Simulation summary

- beta-GaS (P63/mmc): PBE+D3 lattice constant a 3.590 angstrom, unit-cell edge length c 15.446 angstrom; vs experiment: a = 3.57, c = 15.4 Å (hexagonal)
- half-Heusler HfNiSn (F-43m): r²SCAN+rVV10 effective isotropic shear modulus μ 88.7 GPa, polycrystalline elastic modulus E 220 GPa, polycrystalline Poisson's ratio ν 0.242, elastic stiffness coefficient c$_{11}$ 273 GPa, elastic stiffness coefficient c$_{12}$ 77.1 GPa, elastic stiffness coefficient c$_{13}$ 77.1 GPa; vs experiment: shear modulus = 65.9 GPa (half-Heusler, isotropic polycrystal, printed as c44, RUS), Young's modulus = 161.1 GPa (half-Heusler, polycrystal, RUS), Poisson's ratio = 0.223 (half-Heusler, polycrystal, RUS)
- Cu3Au-type PtCu$_{3}$: r2SCAN lattice constant a 3.690 angstrom; vs experiment: a = 3.717 Å (cubic)
- orthorhombic VAu$_{2}$ (Cmcm, #63): BEEF-vdW formation energy per atom 0.00 eV/atom
- FeSi-type PdGa: MS2 lattice constant a 4.881 angstrom; vs experiment: a = 4.88 Å (FeSi type (B20))
- celestine (strontium sulfate): BLYP lattice constant a 8.528 angstrom, unit-cell edge length b 5.561 angstrom, unit-cell edge length c 7.033 angstrom; vs experiment: a = 8.36, b = 5.352, c = 6.858 Å (diffraction, on the paper's own axes)
- α′-NaV$_{2}$O$_{5}$: r²SCANh lattice constant a 3.580 angstrom, unit-cell edge length b 11.214 angstrom, unit-cell edge length c 4.804 angstrom; vs experiment: a = 11.316, b = 3.611, c = 4.797 Å (alpha' high-temperature orthorhombic, 300 K, X-ray diffraction, on the paper's own axes)
- monoclinic Re$_{4}$Si$_{7}$ (Cm, #8): optB88-vdW formation energy per atom -0.28 eV/atom
- fluorite-type barium fluoride: PET-MAD, harmonic, on a structure that the potential relaxed and DFT didn't (remark: without LO-TO splitting) top zone-centre optical mode 240 cm^-1; vs experiment: highest zone-centre phonon = 240.9 cm⁻¹ (fluorite, single crystal, 300 K, Raman spectroscopy)
- SrIn2O4 (Pnma): MS2 calculated E$_{gap}$ 2.03 eV; vs experiment: band gap = 3.6 eV (tunnel structure)
- ErFeO3 (Pnma): PBE+U (remark: of the electrons alone, at long wavelengths) index of refraction (n) 2.50, birefringence Δn 0.0832
- cubic niobium iron antimonide (F-43m, #216): BEEF-vdW effective isotropic shear modulus μ 79.0 GPa, polycrystalline elastic modulus E 204 GPa, polycrystalline Poisson's ratio ν 0.289, elastic stiffness coefficient c$_{11}$ 303 GPa, elastic stiffness coefficient c$_{12}$ 89.6 GPa, elastic stiffness coefficient c$_{13}$ 89.6 GPa
- ilmenite nickel titanate: LAK site-resolved spin magnetic moment of Ni 1.68 μ_B; vs experiment: ordered moment = 2.25 μB (powder, for Ni, neutron diffraction)
- rhombohedral Co$_{3}$Sn$_{2}$S$_{2}$ (R-3m, #166): LDA compressional wave velocity v$_{p}$ 5.36 km s⁻¹, speed of sound (shear) 2.99 km s⁻¹, Θ$_{D}$ 405 K
- RbBiGeS4 (P21/c): RPBE (remark: it relaxed far from the starting structure) volume per atom 33.9 Å^3/atom; vs experiment: volume = 27.41 Å³/atom (153 K, diffraction)
- chalcopyrite CuAlSe2 (I-42d): r²SCAN+rVV10 calculated E$_{gap}$ 1.52 eV; vs experiment: band gap = 2.71 eV (chalcopyrite)
- cubic Laves phase LaRh$_{2}$: r²SCANh formation energy per atom -0.81 eV/atom
- ZB indium phosphide, geometry from r2SCAN plus rVV10 nonlocal correlation: G₀W₀@r²SCAN calculated E$_{gap}$ 1.50 eV; vs experiment: band gap = 1.35 eV (cubic (-43m))
- ThCr2Si2-type BaPd2As2 (I4/mmm): r²SCAN+D3 formation energy per atom -0.84 eV/atom
- orthorhombic thallium lead iodide (Cmcm, #63): PBE+D3 (remark: D3 may have made this false) volume per atom 42.3 Å^3/atom; vs experiment: volume = 40.81 Å³/atom (diffraction)
- matlockite-type bismuth oxychloride, geometry from r2SCAN plus rVV10 nonlocal correlation: evGW0 calculated E$_{gap}$ 4.16 eV; vs experiment: band gap = 3.19 eV (indirect)
- B2 LuIr: rev-vdW-DF2 formation energy per atom -0.92 eV/atom; vs experiment: formation enthalpy = -171 kJ/mol (298 K, high temperature calorimetry)
- orthorhombic cerium monosilicide (Pnma, #62): BEEF-vdW volume per atom 23.9 Å^3/atom; vs experiment: volume = 24.42 Å³/atom (diffraction)
- barium hexaferrite (BaFe$_{12}$O$_{19}$): r²SCAN+U magnetic moment per atom 0.62 μB per atom; vs experiment: saturation moment per atom = 0.622 μB (M-type hexagonal ferrite, per formula unit, at 0 K)
- triclinic tungsten oxytetrafluoride (P-1, #2): r²SCAN+rVV10 lattice constant a 4.915 angstrom, unit-cell edge length b 8.484 angstrom, unit-cell edge length c 8.504 angstrom, unit-cell parameter α 112.67 degrees, β 94.30 degrees, unit cell angle ∠(a, b) 94.47 degrees
- chalcopyrite copper gallium telluride: vdW-DF-cx effective isotropic shear modulus μ 24.6 GPa, polycrystalline elastic modulus E 64.1 GPa, polycrystalline Poisson's ratio ν 0.301, elastic stiffness coefficient c$_{11}$ 74.8 GPa, elastic stiffness coefficient c$_{12}$ 43.5 GPa, elastic stiffness coefficient c$_{13}$ 43.2 GPa; vs experiment: Young's modulus = 60.4 GPa (chalcopyrite, ultrasound)
- Fe2Mo3O8 (P63mc): r²SCANh calculated minimum direct energy gap 1.23 eV; vs experiment: band gap = 1.0 eV (polar hexagonal A2Mo3O8 (kamiokite type), single crystal, optical transmittance)
- Nb4AlC3 (P63/mmc): BEEF-vdW lattice constant a 3.147 angstrom, unit-cell edge length c 24.338 angstrom; vs experiment: a = 3.13, c = 24.12 Å
- KI (Fm-3m): r2SCAN (remark: of the electrons alone, at long wavelengths) index of refraction (n) 1.65, birefringence Δn 0.000; vs experiment: refractive index = 1.677 (rock-salt)
- Na3AlF6 (P21/c): PBE+D3 calculated E$_{gap}$ 6.92 eV
- CdI2-type titanium dichloride (P-3m1, #164): revPBE site-resolved spin magnetic moment of Ti 1.32 μ_B
- hexagonal Ce$_{3}$Al: revTPSS site-resolved spin magnetic moment of Ce 0.24 μ_B